Experiment gives PtSb2 (Pa-3) a smallest direct gap of 0.4 eV. Calculations on pyrite-type PtSb2 [Pa-3] with hybrid DFT (HSE06) yield a calculated minimum direct band gap of 0.34 eV.
Calculations on layered perovskite Sr2RuO4 [I4/mmm] with vdW-DF3-opt2 yield a K0 of 144 GPa.
Experimentally, Sn3N4 (Fd-3m) has a = 9.037 Å (powder, neutron diffraction). Calculations on gamma-tritin tetranitride with DFT-LDA yield an a of 8.972 Å.
With vdW-DF2, we obtain for L21 Ru2MnGa a mean atomic volume of 14.4 Å³/atom.
Calculations on InSb2S4Cl [C2/m] with BEEF-vdW yield a formation energy of -0.51 eV atom⁻¹.
As measured, DyVO4 (I41/amd) has a C66 of 15 GPa (tetragonal I4_1/amd, 298 K, Brillouin scattering). Calculations on DyVO4 [I41/amd] with r2SCAN+D4 yield an elastic modulus C33 of 335 GPa, an elastic modulus C44 of 50.3 GPa and an elastic modulus C66 of 17.8 GPa.
In the lab, Hg3AsS4Br (P63mc) shows a = 7.437, c = 9.347 Å (single crystal, 293 K, single-crystal X-ray diffraction). Calculations on Hg3AsS4Br [P63mc, No. 186] with rVV10 yield an a of 7.643 Å and a c lattice constant of 9.263 Å.
Calculations on NH4Cl [P-43m] with MS2 yield an a of 3.839 Å.
Measurements on BiVO4 (C2/c) find a bulk modulus of 150 GPa. Calculations on dreyerite (bismuth vanadium tetraoxide) with revTPSS, Reuss's bound, as under hydrostatic pressure yield a K0 of 113 GPa.
With MACE-MPA-0 (a learned potential that was trained on PBE), at its own relaxed structure and not DFT's, we obtain for magnesium dibromide (MgBr2) [P-3m1, No. 164] a mean atomic volume of 29.5 Å³/atom.
In experiments on CdSe (P63mc), the C33 is 83.6 GPa (hexagonal), the C44 is 13.15 GPa (wurtzite, single crystal, 298 K, adiabatic) and the C66 is 14.3 GPa. Calculations on wurtzite CdSe [P63mc] with vdW-DF3-opt2 yield an elastic modulus C33 of 77.8 GPa, an elastic modulus C44 of 11.5 GPa and an elastic modulus C66 of 12.7 GPa.
With r2SCAN0, we obtain for rhombohedral cesium trichlorogermanate [R3m, No. 160] a formation energy of -1.53 eV atom⁻¹.
When MgNb2O6 (Pbcn) is measured, the formation enthalpy is -2576 kJ/mol (powder, DSC heat of reaction of MgO with Nb2O5). With r2SCAN+D3, we obtain for MgNb2O6 [Pbcn] a formation energy of -3.01 eV atom⁻¹.
With RPBE, we obtain for kieserite-type FeSO4·H2O (remark: in its own antiferromagnetic order) a net magnetic moment μ of 0.00 μB/atom.
In the lab, K2ZnSn2Se6 (tetragonal) shows a band gap of 1.71 eV. With PBE+D3, we obtain for K2ZnSn2Se6 [P4/ncc, No. 130] a calculated bandgap of 1.45 eV.
Measurements on Ba3Tb2P4S16 (Pbcn) find a volume of 24.74 Å³/atom (293 K, diffraction). With AM05, we obtain for Ba3Tb2P4S16 [Pbcn, No. 60] a mean atomic volume of 24.9 Å³/atom.
Experimentally, LuPt3 (Pm-3m) has a volume of 16.33 Å³/atom (diffraction). Calculations on AuCu3-type LuPt3 with RPBE yield a mean atomic volume of 17.4 Å³/atom.
When CuCl (F-43m) is measured, the refractive index is 1.93 (visible light). With RPBE, we obtain for zincblende copper monochloride (remark: of the electrons alone, at long wavelengths) a refractive index n of 2.20 and an optical birefringence of 0.000.
Measurements on AuI (P42/ncm) find a volume of 32.48 Å³/atom (diffraction). Calculations on aurous iodide (AuI) [P42/ncm, No. 138] with r2SCAN+D3 yield a mean atomic volume of 32.3 Å³/atom.
Experiment gives NiFe2O4 (trevorite, Fd-3m) a formation enthalpy of -1070.5 kJ/mol (298 K). Calculations on inverse spinel diiron nickel tetraoxide [Imma, No. 74] with B3LYP yield a formation energy of -1.74 eV atom⁻¹.
Experiment gives CuGaS2 (I-42d) a = 5.36, c = 10.49 Å (tetragonal). With HSE06+D3, we obtain for chalcopyrite copper thiogallate [I-42d, No. 122] an a of 5.287 Å and a c lattice constant of 10.409 Å.
In experiments on EuO (Fm-3m), the C11 is 192 GPa (single crystal, 78 K, ultrasonic velocities) and the C12 is 42.5 GPa (single crystal, 78 K, ultrasonic velocities). With optB86b-vdW, we obtain for europous oxide (EuO) [Fm-3m, No. 225] an aggregate shear modulus of 67.9 GPa, an effective isotropic Young modulus Y of 168 GPa, an isotropic Poisson ratio ν of 0.241, an elastic modulus C11 of 230 GPa, an elastic modulus C12 of 47.4 GPa and an elastic modulus C13 of 47.4 GPa.
With BLYP, we obtain for CsBa2SnS4Cl [P21/c] an a of 10.218 Å, a cell length b of 9.230 Å, a c lattice constant of 13.143 Å and a lattice parameter β of 91.43 °.
In experiments on CaFeSi2O6 (C2/c), the formation enthalpy is -2843.4 kJ/mol (hedenbergite, 298.15 K). With hybrid DFT (HSE06), we obtain for CaFeSi2O6 [C2/c, No. 15] a formation energy of -2.76 eV atom⁻¹.